PET-OMat-S+D3(BJ) (machine-learned potential) run on Pd3P2S8 (P-3m1), -1.5% biaxial strain in the (0001) plane finished: volume per atom = 21.3 Å³/atom; vs measured: unstrained Pd3P2S8 (P-3m1): volume = 22.54 Å³/atom (diffraction)